{"compound": "Ge7Si8Sn", "space_group": "Cm, no. 8", "system": "neutral Sn-on-Si antisite (site 5 of 8), 48-atom supercell, elemental reference states", "method": "DFT-PBE", "defect formation energy [eV]": 0.33}
{"compound": "AlAsIn3P3", "space_group": "Pm, no. 6", "system": "neutral In-site vacancy (site 1 of 3), cell size N_atoms = 32", "method": "DFT-PBE", "average nearest-neighbor outward relaxation at the defect site [Å]": -0.167, "maximum host-atom displacement [Å]": 0.288}
{"compound": "CoHfNiSi2", "space_group": "I-4m2, no. 119", "system": "(1 0 0)-oriented surface, 3.7 Å slab", "method": "DFT-PBE", "workfunction [eV]": 4.19}
{"compound": "C2SiTa", "space_group": "P3m1, no. 156", "system": "neutral Ta-site vacancy (site 2 of 3), cell size N_atoms = 36", "method": "DFT (LDA)", "DOS near EF (about ±0.4 eV) [states/eV per atom]": 0.316}
{"compound": "C3GeSi4", "space_group": "Pmm2, no. 25", "method": "DFT-r2SCAN", "lattice parameter a [Å]": 3.120, "b-axis lattice constant [Å]": 6.750, "unit-cell edge length c [Å]": 4.673}
{"compound": "zinc-blende GeSi", "space_group": "F-43m, no. 216", "system": "(1 1 0)-oriented surface, 4.0 Å layer with hydrogen surface passivation", "method": "DFT-HSE06", "calculated energy band gap [eV]": 2.97, "experiment": "Si0.5Ge0.5 (alloy, amorphous): optical gap 1.43 eV (film, hydrogenated a-Si,Ge:H, about 50 at.% Ge, magnetron sputtered, Tauc plot)"}
{"compound": "GaSe", "space_group": "P63/mmc", "system": "(11-20) surface, 5.8 Å film", "method": "DFT-PBE", "surface energy γ [J/m²]": 0.35}
{"compound": "Al2S3", "space_group": "R-3c, no. 167", "system": "neutral interstitial F, cell size N_atoms = 30", "method": "optB86b-vdW", "calculated largest gap near EF [eV]": 2.098, "calculated occupied-unoccupied gap [eV]": 0.000, "experiment": "undoped Al2S3 (wurtzite): band gap 4.1 eV (298 K)"}
{"compound": "Hf3Se6Te4Ti2", "space_group": "P3m1, no. 156", "system": "neutral Hf-site vacancy (site 3 of 3), 45-atom supercell, elemental reference states", "method": "PET-OMat-S (machine-learned potential)", "remark": "doubtful: it includes the strain energy of another functional's geometry", "defect formation energy [eV]": 4.00}
{"compound": "HfO8Ti3", "space_group": "I-42m, no. 121", "method": "MS2", "remark": "doubtful: it includes the strain energy of another functional's geometry", "formation energy from the elements [eV atom⁻¹]": -3.27}
{"compound": "Sc2SeTe2", "system": "neutral Sc vacancy in a sheet, 35-atom cell, from the pure elements", "method": "DFT-PBE", "remark": "doubtful", "defect formation energy [eV]": 4.24}
{"compound": "CoB", "space_group": "Pnma", "system": "(100) surface, 12.9 Å film", "method": "SevenNet-0 (machine-learned potential)", "surface energy γ [J/m²]": 2.47}
{"compound": "Ge4SSe3", "space_group": "Pmc2_1, no. 26", "system": "two-dimensional (2D) nanosheet, 1-layer", "method": "DFT-r2SCAN", "valence band maximum below the vacuum level [eV]": 4.70}
{"compound": "RuAl2", "space_group": "I4/mmm", "system": "under -0.5% of biaxial strain in the (001) plane", "method": "TPSS", "calculated occupied-unoccupied gap [eV]": 0.000}
{"compound": "O5Ta2", "space_group": "Cmmm, no. 65", "method": "DFT-PBE", "cell volume per atom [A^3/atom]": 14.1, "experiment": "O5Ta2 (Pmmm): volume 12.73 Å³/atom (diffraction)"}
{"compound": "nitratine (NaNO3)", "space_group": "R-3c", "method": "DFT-r2SCAN", "calculated largest gap near EF [eV]": 3.559, "calculated occupied-unoccupied gap [eV]": 3.559}
{"compound": "LiO6SbSr3", "space_group": "R-3c, no. 167", "method": "DFT-PBEsol", "cell volume per atom [A^3/atom]": 14.0}
{"compound": "2H-CSi", "system": "(10-10)-oriented surface, 5.3 Å layer with hydrogen surface passivation", "method": "HSE06@PBE", "calculated energy band gap [eV]": 4.48, "experiment": "bulk CSi (2H, P63mc): band gap 3.33 eV"}
{"compound": "Cd2S4SeZn3", "space_group": "R3m, no. 160", "system": "(11-20)-oriented surface, 5.9 Å slab", "method": "DFT-PBEsol", "average nearest-neighbor distance [Å]": 2.345, "extent of the slab's atomic coordinates along the surface normal [Å]": 4.488, "shortest interatomic distance [Å]": 2.245}
{"compound": "O4SiTi", "space_group": "Cmmm, no. 65", "system": "(0 1 0)-oriented surface, 15.7 Å slab", "method": "DFT-r2SCAN", "average nearest-neighbor distance [Å]": 1.815, "extent of the slab's atomic coordinates along the surface normal [Å]": 14.99, "shortest interatomic distance [Å]": 1.698}
{"compound": "NbMo2", "space_group": "Fmmm", "method": "DFT-PBEsol", "DOS near EF (about ±0.4 eV) [states/eV per atom]": 0.577}
{"compound": "orthorhombic GeSe", "method": "SCAN", "effective mass of electrons [mₑ]": 0.23}
{"compound": "Cu3Sn", "space_group": "P6_3/mmc, no. 194", "system": "(10-10)-oriented surface, 9.7 Å slab", "method": "DFT-PBE", "surface energy γ [J/m²]": 0.81}
{"compound": "AlC2V", "space_group": "P3m1, no. 156", "system": "W incorporated on the vanadium sublattice (5-fold site), at a (0001) biaxial strain of +2% (ordered structure's axes), site fraction 1/8", "method": "DFT-PBEsol", "substitution energy E_sub [eV]": 0.42}
{"compound": "B2 MnNi", "system": "(1 1 0)-oriented surface, 16.3 Å slab", "method": "MEAM (force field)", "surface energy γ [J/m²]": 0.90}
{"compound": "AlGa2N2P", "space_group": "I-4m2, no. 119", "method": "PBE0@PBE", "calculated energy band gap [eV]": 1.48}
{"compound": "Co6Pd", "space_group": "C2/m, no. 12", "method": "MEAM (force field)", "G_VRH [GPa]": 102.9, "Young's modulus E in the Hill approximation [GPa]": 269.5, "Voigt-Reuss-Hill Poisson ratio ν_VRH": 0.309, "polycrystalline P-wave velocity [km/s]": 6.335, "polycrystalline transverse sound velocity [km/s]": 3.331, "θD from the mean sound velocity [K]": 487.6}
{"compound": "tetragonal NiZn", "system": "(1 1 0)-oriented surface, 9.4 Å slab", "method": "RPBE", "workfunction [eV]": 4.32}
{"compound": "MnP-type PdSi", "system": "(0 0 1)-oriented surface, 9.3 Å slab", "method": "WC", "DOS near EF (about ±0.2 eV) [states/eV per atom]": 0.459}
{"compound": "MgZnO2", "space_group": "Pmn21", "system": "(100) surface, 5.0 Å film", "method": "DFT-PBE", "EA [eV]": 3.45}
{"compound": "BrCrS", "space_group": "Pmmn, no. 59", "system": "two-dimensional (2D) nanosheet, 2-layer slab", "method": "r²SCAN+rVV10", "valence band maximum below the vacuum level [eV]": 6.40}
{"compound": "BaSrCuO2Br", "space_group": "R3m", "method": "HSEsol", "calculated largest gap near EF [eV]": 4.004, "calculated occupied-unoccupied gap [eV]": 4.004}